Computed values

Pb4SSeTe2 (Pmm2) was studied in PET-OMAD-S (machine-learned potential), where its heat of formation equals -0.43 eV per atom. yttrium orthoniobate (P2/c) (input structure in space group P2/c) was studied in LDA, where its calculated smallest valence-to-conduction band gap at the same k-point equals 3.519 eV. Measurements on YNbO4 (C2/c) find a band gap of 4.4 eV (transmittance). Ga5AlSb6 (gallium aluminum antimonide) (Cm) was studied in PBE+D3, where its volume equals 29.9 A^3/atom. Within PBE, Pr11Ni4In9 intermetallic (Cmmm) is found to have a heat of formation of -0.48 eV per atom. Al3P2As (P3m1) (+2.25% biaxial strain parallel to (10-10)) was studied in GW (G0W0@LDA), where its calculated energy gap equals 1.57 eV. AuAg3In intermetallic (R3m) (+1.5% equibiaxial strain in (0001), other strain components zero) was studied in r2SCAN (remark: doubtful), where its average DOS within approximately ±0.2 eV of the Fermi level equals 0.318 states/eV per atom and its strain energy per atom equals 4.682 meV/atom. SbVSe4 (P-6m2) was studied in optB88-vdW, where its net spin moment equals 0.16 μB per atom. SnPb2S2Se (Imm2) (+3% equibiaxial strain in (001), other strain components zero) was studied in LDA, where its strain energy per atom equals 19.27 meV/atom and its average in-plane normal stress (+ tensile, − compressive) equals 3.811 GPa. Within GFN1-xTB (tight binding), B2NP (Cm) (-2.4% uniaxial strain along [001]) is found to have a strain energy per atom of 6.679 meV/atom and an applied uniaxial stress (σ > 0 for tension) of -8.697 GPa. Within MACE-MPA-0 (machine-learned potential), Ti2HF (P-4m2) (remark: doubtful: it relaxed to a cell whose proportions differ from the given one's by over 8%; without LO-TO splitting) is found to have a highest Γ-point phonon frequency of 1323 cm^-1. ordered Ge0.875Si0.125 (R3) (sheared by +2.25% between the [0001] and [1-100] axes) was studied in LDA, where its ⟨dNN⟩ equals 2.417 Å, its d_min(Ge–first shell) equals 2.376 Å and its maximum distance from Ge to its first-shell neighbors equals 2.489 Å. RbO4Cl (F-43m) was studied in PBEsol+D3(BJ), where its volume equals 17.1 A^3/atom. When RbO4Cl (F-43m) is measured, the volume is 18.65 Å³/atom (diffraction). CuV2Se4 (Fd-3m) was studied in HSE03 (remark: not the ground state), where its calculated energy gap equals 0.00 eV. Pb2CaWO6 (lead calcium tungsten oxide) (Fm-3m) was studied in LDA (VWN), where its calculated energy gap equals 2.31 eV. Pb6SeTe5 (C2/m) was studied in PBE, where its heat of formation equals -0.43 eV per atom. Within PBEsol, LaYAl2Se6 (lanthanum yttrium aluminum selenide) (R32) is found to have a minimum optical phonon frequency ω_min at the Γ point (imaginary modes negative) of -95.23 cm^-1. Within PBEsol, monoclinic tungsten diphosphide is found to have a volume of 14.4 A^3/atom. Experimentally, it has a volume of 14.60 Å³/atom (diffraction). WMo3Se2Te6 (Cm) was studied in vdW-DF-cx, where its harmonic mean of the directional hole effective masses equals 1.764 m_e. ZrRuSi (zirconium ruthenium silicide) (P-62m) was studied in r2SCAN, where its volume equals 15.9 A^3/atom. In the lab, ZrRuSi (P-62m) shows a volume of 15.78 Å³/atom (diffraction). Ca2MoWO8 (calcium molybdenum tungsten oxide) (I-4) was studied in PBE, where its volume equals 13.4 A^3/atom. Within PBE, a sheet of HAlO2 (uniaxial strain εyy = +2.4%, y in-plane and ⊥ shortest lattice vector) (remark: doubtful: the differences between the cells may be largely numerical noise or rounding) is found to have a me* of 0.67 m_e. Within PBE, zinc-blende boron monophosphide (F-43m) (+1.5% biaxial strain parallel to (001)) is found to have a volume of 12.0 A^3/atom. In experiments on unstrained BP (F-43m), the volume is 11.68 Å³/atom (diffraction). Li7VO6 (R3) was studied in PBEsol, where its harmonic mean of the directional hole effective masses equals 1.074 m_e. 2H delafossite copper aluminum dioxide (ε_[0001] = -1.5%, uniaxial) was studied in PBEsol, where its volume equals 9.9 A^3/atom. Experimentally, unstrained CuAlO2 (P63/mmc) has a volume of 9.99 Å³/atom (diffraction). Within PBEsol, LuCoGa5 (P4/mmm) is found to have an average DOS within approximately ±0.2 eV of the Fermi level of 0.301 states/eV per atom. Within r2SCAN, Yb3YNi4Sb4 (ytterbium yttrium nickel antimonide) (P-43m) (P = 12 GPa) is found to have a volume of 18.9 A^3/atom. Within HSE06@PBE, RbLaSn2O6 (rubidium lanthanum tin oxide) (I-42m) is found to have a calculated smallest valence-to-conduction band gap at the same k-point of 3.138 eV. Within AM05, Cd3Ag2Cu7 intermetallic (P-4m2) (remark: doubtful) is found to have an average DOS within approximately ±0.4 eV of the Fermi level of 0.305 states/eV per atom. Within HSE03, BAl3As4 (Amm2) is found to have a calculated smallest valence-to-conduction band gap at the same k-point of 0.989 eV. ordered SnS0.5Se0.5 (R-3m) (-1.5% equibiaxial strain in (11-20), other strain components zero) was studied in PBE, where its minimum optical phonon frequency ω_min at the Γ point (imaginary modes negative) equals 29.52 cm^-1. ordered Cd0.25Hg0.75Br2 (P-42m) (+1% biaxial strain parallel to (001)) was studied in PBE+D3(BJ), where its volume equals 33.3 A^3/atom. Pt3NbS6Se2 (P2/m) (-3% equibiaxial strain in (100), other strain components zero) was studied in PBE+D3(BJ), where its ⟨dNN⟩ equals 2.415 Å, its d_min(Nb–first shell) equals 2.438 Å and its maximum distance from Nb to its first-shell neighbors equals 2.469 Å.